DFT results

## LiNbO3-type MgSnO3
HSE06 hybrid DFT results
elastic modulus E at the HSE06 level: 253 GPa
elastic shear modulus: 100 GPa
B: 179 GPa
Debye characteristic temperature: 620.5 K

## BaSnS2 (space group P2_1/c)
HSE06 hybrid DFT results
elastic modulus E at the HSE06 level: 36 GPa
elastic shear modulus: 13.9 GPa
HSE06 bulk modulus: 27 GPa
Poisson's ratio ν (polycrystalline): 0.283

## YCrTeO6 (space group P-31c)
HSE06 hybrid DFT results
elastic modulus E at the HSE06 level: 211 GPa
elastic shear modulus: 82 GPa
HSE06 bulk modulus: 163 GPa

## orthorhombic LuCrO3
HSE06 hybrid DFT results
elastic modulus E at the HSE06 level: 284 GPa
elastic shear modulus: 110.8 GPa
B: 215 GPa
lowest shear modulus over all planes and directions: 93.2 GPa

## Mg3WO6 (space group R3)
HSE06 hybrid DFT results
elastic modulus E at the HSE06 level: 207 GPa
elastic shear modulus μ at the HSE06 level: 81 GPa
B: 153 GPa

## V7O13 (space group P-1)
HSE06 hybrid DFT results
elastic modulus E at the HSE06 level: 254 GPa
elastic shear modulus μ at the HSE06 level: 99 GPa
B: 194.3 GPa

## CeSiO4 (space group I4_1/amd)
HSE06 hybrid DFT results
elastic modulus E at the HSE06 level: 175 GPa
elastic shear modulus μ at the HSE06 level: 66 GPa
HSE06 bulk modulus: 177 GPa
specific modulus: 34.1 GPa cm³/g
experiment: bulk modulus = 171 GPa (zircon, powder, 300 K, high-pressure synchrotron XRD)

## Ca5MnO6 (space group C2/m)
HSE06 hybrid DFT results
elastic modulus E at the HSE06 level: 185 GPa
elastic shear modulus: 74 GPa
B: 120 GPa
lowest shear modulus over all planes and directions: 63.7 GPa
Ranganathan–Ostoja-Starzewski index of elastic anisotropy: 0.060

## Y3VO6 (space group R-3)
HSE06 hybrid DFT results
elastic modulus E at the HSE06 level: 162 GPa
elastic shear modulus: 61 GPa
HSE06 bulk modulus: 161 GPa

## dreyerite (BiVO4)
HSE06 hybrid DFT results
elastic modulus E at the HSE06 level: 106 GPa
elastic shear modulus μ at the HSE06 level: 39 GPa
B: 122 GPa
experiment: BiVO4 (C2/c): bulk modulus = 150 GPa

## Ba3NiO4 (space group R-3c)
HSE06 hybrid DFT results
elastic modulus E at the HSE06 level: 89 GPa
elastic shear modulus μ at the HSE06 level: 34 GPa
HSE06 bulk modulus: 76 GPa
acoustic impedance Z: 26.97 MRayl

## AgZnPS4 (space group Pna2_1)
HSE06 hybrid DFT results
elastic modulus E at the HSE06 level: 51 GPa
elastic shear modulus: 20 GPa
B: 36 GPa
lowest shear modulus over all planes and directions: 16.5 GPa
relative contribution of the least compressible direction to the bulk compressibility: 29.9 %

## SnS2 (space group Fd-3m)
HSE06 hybrid DFT results
elastic modulus E at the HSE06 level: 72 GPa
elastic shear modulus: 29.4 GPa
HSE06 bulk modulus: 45 GPa
Poisson's ratio ν (polycrystalline): 0.230
experiment: SnS2 (berndtite, P-3m1): bulk modulus = 29 GPa (single crystal, isothermal, linear P-V fit to 5 GPa, static compression)

## Mn2Ti3Sn(PO4)6 (space group R3)
HSE06 hybrid DFT results
elastic modulus E at the HSE06 level: 154 GPa
elastic shear modulus: 58.6 GPa
HSE06 bulk modulus: 138 GPa

## Rb2Cu2Cl5 (space group Pnma)
HSE06 hybrid DFT results
elastic modulus E at the HSE06 level: 10 GPa
elastic shear modulus μ at the HSE06 level: 4 GPa
B: 4.63 GPa

## Ba3Ti4O9 (space group R-3m)
HSE06 hybrid DFT results
elastic modulus E at the HSE06 level: 162 GPa
elastic shear modulus μ at the HSE06 level: 62 GPa
HSE06 bulk modulus: 134 GPa
specific modulus: 27.9 GPa cm³/g

## Na2MnSn3O8 (space group R3m)
HSE06 hybrid DFT results
elastic modulus E at the HSE06 level: 85 GPa
elastic shear modulus: 32 GPa
B: 75 GPa
longitudinal speed of sound: 4.912 km s⁻¹

## SrFeSbO5 (space group C2/c)
HSE06 hybrid DFT results
elastic modulus E at the HSE06 level: 101 GPa
elastic shear modulus: 37.6 GPa
HSE06 bulk modulus: 110 GPa

## Ag2ZrTeO6 (space group R-3)
HSE06 hybrid DFT results
elastic modulus E at the HSE06 level: 208 GPa
elastic shear modulus: 80 GPa
B: 174 GPa
lowest shear modulus over all planes and directions: 63.9 GPa
minimum thermal conductivity κ_min: 1.351 W/m-K

## Ruddlesden-Popper Sr2SnO4 (space group I4/mmm)
HSE06 hybrid DFT results
elastic modulus E at the HSE06 level: 180 GPa
elastic shear modulus: 71.4 GPa
HSE06 bulk modulus: 126 GPa
Poisson's ratio ν (polycrystalline): 0.261
experiment: bulk modulus = 122 GPa (powder, synchrotron XRD in a diamond anvil cell)

## FeSi-type RuSi
HSE06 hybrid DFT results
elastic modulus E at the HSE06 level: 329 GPa
elastic shear modulus: 129.1 GPa
HSE06 bulk modulus: 242 GPa
Poisson's ratio ν (polycrystalline): 0.273

## PbCrO(BO3) (space group Pnma)
HSE06 hybrid DFT results
elastic modulus E at the HSE06 level: 125 GPa
elastic shear modulus μ at the HSE06 level: 50 GPa
B: 83.7 GPa

## Zn2Mn3O8 (space group P63mc)
HSE06 hybrid DFT results
elastic modulus E at the HSE06 level: 190 GPa
elastic shear modulus: 72 GPa
B: 170 GPa
longitudinal speed of sound: 7.08 km s⁻¹

## CoGa2O4 (space group Fd-3m)
HSE06 hybrid DFT results
elastic modulus E at the HSE06 level: 219 GPa
elastic shear modulus μ at the HSE06 level: 83 GPa
B: 197.1 GPa

## double perovskite LiLa2NbO6
HSE06 hybrid DFT results
elastic modulus E at the HSE06 level: 142 GPa
elastic shear modulus: 56 GPa
B: 102.9 GPa
lowest shear modulus over all planes and directions: 32.5 GPa

## Mn2Ti3O8 (space group Pmna)
HSE06 hybrid DFT results
elastic modulus E at the HSE06 level: 116 GPa
elastic shear modulus: 42.8 GPa
HSE06 bulk modulus: 139 GPa

## MgSn2O5 (space group Cmcm)
HSE06 hybrid DFT results
elastic modulus E at the HSE06 level: 179 GPa
elastic shear modulus: 69 GPa
B: 156 GPa
Debye characteristic temperature: 501.5 K

## Gd3InO6 (space group Ia-3)
HSE06 hybrid DFT results
elastic modulus E at the HSE06 level: 149 GPa
elastic shear modulus μ at the HSE06 level: 56 GPa
B: 143.5 GPa

## Ba2AgO3 (space group Immm)
HSE06 hybrid DFT results
elastic modulus E at the HSE06 level: 102 GPa
elastic shear modulus: 39 GPa
B: 84 GPa
lowest shear modulus over all planes and directions: 27.7 GPa
relative contribution of the least compressible direction to the bulk compressibility: 20.9 %

## LaCrTeO6 (space group P-31c)
HSE06 hybrid DFT results
elastic modulus E at the HSE06 level: 167 GPa
elastic shear modulus: 64 GPa
B: 149.4 GPa
lowest shear modulus over all planes and directions: 44.1 GPa

## LiSrAs (space group Pnma)
HSE06 hybrid DFT results
elastic modulus E at the HSE06 level: 70 GPa
elastic shear modulus: 29 GPa
HSE06 bulk modulus: 41 GPa
Poisson's ratio ν (polycrystalline): 0.215

## Ca3Mo2O7 (space group Cmc2_1)
HSE06 hybrid DFT results
elastic modulus E at the HSE06 level: 182 GPa
elastic shear modulus: 69.7 GPa
HSE06 bulk modulus: 158 GPa
Poisson's ratio ν (polycrystalline): 0.308